At the PBEsol level, a neutral C vacancy (next to 2 Hf and 4 Zr) in HfZr3C4 [Pm-3m] (32-atom cell) shows a density of states within about 0.4 eV of the Fermi level of 0.215 states/eV per atom. At the WC level, the (100) surface plane of RuCuAl₄ [P4/nmm] (10.3 Å thick) (remark: doubtful: it includes the strain energy of another functional's geometry) shows a surface energy of 1.59 J/m2. At the PBEsol level, Mg2SnS3 [Immm] shows a volume of 19.8 Å³/atom. According to LDA, a Si atom occupying an Al lattice site (SiAl) (site 1 of 3) in RhNi₅Al₆ [P4/mmm] (x_Si = 16.7%) has a density of states within about 0.4 eV of the Fermi level of 0.356 states/eV per atom. According to r2SCAN, a neutral Ge-on-Si antisite in SnGeSi2O8 [C2/m] (36-atom cell, from the pure elements) (remark: doubtful: it includes the strain energy of another functional's geometry) has a formation energy of 2.92 eV. At the MACE-MPA-0+D3(BJ) (machine-learned potential) level, Ge₂PbSiN₄O₂ [P1] shows a bulk modulus of 63 GPa. According to MACE-MPA-0 (machine-learned potential), ordered PdTe₁.₂₅S₀.₇₅ [R3] has a bulk modulus of 55 GPa. According to PBEsol, the (110) surface plane of IrNiGeSi [Pmm2] (9.1 Å thick) has a density of states within about 0.2 eV of the Fermi level of 0.379 states/eV per atom. According to PET-MAD-S 1.6 (machine-learned potential), the (010) surface plane of Ti₂HfCN₂ [Imm2] (8.7 Å thick) has a surface energy of 1.61 J/m2. According to mBJ, ordered Mg₀.₁₂₅Cd₀.₃₇₅Zn₀.₅O [R-3m] (remark: doubtful) has a hole mass (harmonic mean over directions) of 0.890 m_e. At the r²SCANh level, ordered AgCl₀.₅Br₀.₅ [P3m1] shows a theoretical widest gap near the Fermi level of 2.256 eV and a theoretical gap between filled and empty levels of 2.256 eV. According to PBE, an In atom occupying a Ta lattice site (InTa) (site 1 of 2) in TaSiC₂ [P3m1] (1 in every 8, with +1.5% equibiaxial strain parallel to (0001) in the ordered crystal's frame) has a substitution energy of 2.11 eV. At the PBE level, a neutral N vacancy (VN) (site 1 of 8) in ordered Si₀.₅Ge₂.₅N₄ [Pm] (28-atom supercell) (remark: doubtful: the moment doesn't fit the electron count, so bands are partly filled on this k-mesh) shows a net spin moment of the cell of 0.851 μB and a largest spin moment on one atom of 0.100 μB. According to PBEsol, the (11-20) surface plane of GeSiC [P3m1] (8.3 Å thick) has a density of states within about 0.2 eV of the Fermi level of 0.262 states/eV per atom. At the SevenNet-l3i5 (machine-learned potential) level, Hf₆ZrN₇ [C2/m] shows a bulk modulus of 259 GPa. According to PBEsol, the (11-20) surface of PbSnSSe [R3m] (4.2 Å film) has a surface energy of 0.23 J/m2. At the PET-OMAD-S (machine-learned potential) level, Al₅InP₃As₃ [P1] shows a shear modulus (Hill average) of 35.99 GPa, a Young's modulus (Hill average) of 92.56 GPa, a highest zone-centre vibration of the computed cell of 426.6 cm⁻¹ and an energy of mixing from Al2PAs and In2PAs in the Cm structure of 6.214 meV/atom. At the MACE-MPA-0 (machine-learned potential) level, a neutral O vacancy (VO) (site 3 of 6) in K₃NdP₂O₈ [P2₁/m] (vs. pure elements, 28 atoms/cell) shows a formation energy of 5.19 eV. At the PBE level, a Ni atom occupying a Li lattice site (NiLi) (site 1 of 2) in ordered LiTa₀.₅Nb₀.₅O₃ [R3] (substitution level 1/8) shows a net spin moment of the cell of 1 μB and a largest spin moment on one atom of 1.127 μB. According to vdW-DF-cx, the (010) surface plane of Sc₂AlN₃ [C2/c] (9.3 Å thick) has an ionization energy of 3.96 eV. According to PBE, R-phase BiFeO₃ (remark: not the ground state) has a net magnetic moment of 0.79 μB/atom. Measurements on BiFeO3 (perovskite) find a saturation moment per atom of 0.01 μB (in a saturating field, 5 K, weak ferromagnetism of canted antiferromagnet, epitaxial film, SQUID magnetometry). According to PBEsol, a free-standing 2D crystal of ordered AlTe₀.₅Se₀.₅ has an ionization energy of 5.58 eV. According to LDA, the (110) surface plane of zinc-blende GaP [F-43m] (7.8 Å thick) has an ionization energy of 5.46 eV. Experimentally, the (110) surface of GaP (F-43m) has an ionisation energy of 6.01 eV ((110) face). According to LDA, the (010) surface plane of ordered PtGe₀.₅Si₀.₅ [P2₁/m] (3.6 Å thick) (remark: doubtful: it includes the strain energy of another functional's geometry) has a surface energy of 1.42 J/m2. According to PBE, the (110) surface plane of B3 ZnO (4.9 Å thick) has a surface energy of 0.90 J/m2. According to optB88-vdW, a Zn atom occupying a Ti lattice site (ZnTi) (site 2 of 2) in Ti₄C₃ [R-3m] (substitution level 1/16) (remark: doubtful: it includes the strain energy of another functional's geometry) has a substitution energy of 1.97 eV. At the r2SCAN level, the (100) surface plane of Ru₂NiSi₆ [Immm] (7.7 Å thick) shows a theoretical band gap of 0.00 eV. At the PBEsol level, a neutral Fe vacancy (VFe) (site 1 of 2) in Fe₃CoB₄ [Amm2] (vs. pure elements, 24 atoms/cell) shows a formation energy of 1.89 eV. According to LDA, Cs₂AgBiBr₆ [P4/mmm] has a volume of 34.0 Å³/atom. According to PET-OMAD-S (machine-learned potential), ordered Ge₀.₂₅Si₀.₇₅ [Pmn2₁] has a formation energy of 0.01 eV/atom. At the r2SCAN level, the (11-20) surface plane of GaAlNAs [P3m1] (7.2 Å thick) shows a surface energy of 0.13 J/m2. At the SevenNet-l3i5 (machine-learned potential) level, neutral Li in an interstitial position (Liᵢ) in tetragonal GeO₂ (O-rich limit, 24-atom supercell) shows a formation energy of -0.42 eV.